DFT results

Compound & Space group & System & observed & Method & Mean atomic volume [Å³ per atom] \\
\hline
RbTlO$_2$ & R3m & - & - & r2SCAN & 17.0 \\
γ-CuBr & F-43m & at 1 GPa & CuBr (F-43m) at ambient pressure: volume 23.03 Å³/atom (diffraction) & MACE-MPA-0+D3(BJ) (machine-learned potential) & 21.9 \\
ordered Cd$_{0.5}$Zn$_{0.5}$Rh & Fm$\bar{3}$m & - & - & mBEEF & 14.8 \\
YRhSe & F$\bar{4}$3m & - & - & SCAN+rVV10 & 20.5 \\